Ba2IrPtGe [P4/nmm], Ga substituting for Ge, 12.5% Ga
functional: r2SCAN+SOC
density of states within about 0.4 eV of the Fermi level: 0.368 states/eV per atom

Br₄CdNa₂ [Cmmm, No. 65], Pb dopant on a Na site (PbNa), on 1 of 8 sublattice sites
functional: r²SCAN
substitution energy: 3.73 eV

AsCa₄K₄P₃ [I4mm, No. 107]
functional: r²SCAN
theoretical band gap: 2.10 eV

Pt₁₂VZn₃ [P4/mmm, No. 123], Ni dopant on a Pt site (Ni_Pt) (site 2 of 5), with 8.33% nickel
functional: r²SCAN
density of states within about 0.4 eV of the Fermi level: 0.796 states/eV per atom

As₂Ga₄InP₃ [I-4m2, No. 119], O dopant on an As site (OAs), on 1 of 6 sublattice sites
functional: r²SCAN
substitution energy: -1.09 eV

Zr2MoB6 [P6/mmm], neutral Zr vacancy, 27-atom cell, from the pure elements
functional: optB86b-vdW
remark: doubtful: it includes the strain energy of another functional's geometry
formation energy: 3.75 eV

Ge₂NiSr [Cmmm, No. 65], (100) surface, d_slab = 8.3 Å
functional: GGA-PBEsol
density of states within about 0.2 eV of the Fermi level: 0.603 states/eV per atom

Ta₂W [I4/mmm, No. 139], (001) surface, d_slab = 9.8 Å
functional: EAM (force field)
surface energy: 2.45 J/m²

SrSe (strontium selenide) [P6₃/mmc, No. 194]
functional: MACE-MPA-0 (machine-learned potential)
volume: 31.5 Å³ per atom
observed: SrSe (Fm-3m): volume = 30.23 Å³/atom (diffraction)

O₃SbSr [C2/m, No. 12]
functional: r²SCAN
remark: doubtful
hole mass (harmonic mean over directions): 0.822 m_e

GeScTe₃ [P2₁/m, No. 11], free-standing 2D crystal, 1L nanosheet
functional: DFT-LDA
theoretical band gap: 0.00 eV

CuAlTe2, neutral Cu vacancy in a sheet, 36-atom cell
functional: DFT-LDA
remark: doubtful
net spin moment of the cell: 0.000 μB
largest spin moment on one atom: 0.000 μB

BiI₂O₂Y [P4mm, No. 99], free-standing 2D crystal, 1L nanosheet
functional: DFT-LDA
remark: doubtful
ionization potential: 6.35 eV

LaSnSe [P4/nmm], (100) surface, 16.7 Å film
functional: r2SCAN+SOC
remark: doubtful
density of states within about 0.2 eV of the Fermi level: 0.419 states/eV per atom

BaSiF6 [R-3m], (11-20) surface, 3.6 Å film
functional: GGA-PBEsol
electron affinity: 1.83 eV

Ba6Au2Al [Fmmm], neutral Ba vacancy (9-fold site), 27-atom cell
functional: HSE12s
density of states within about 0.4 eV of the Fermi level: 0.806 states/eV per atom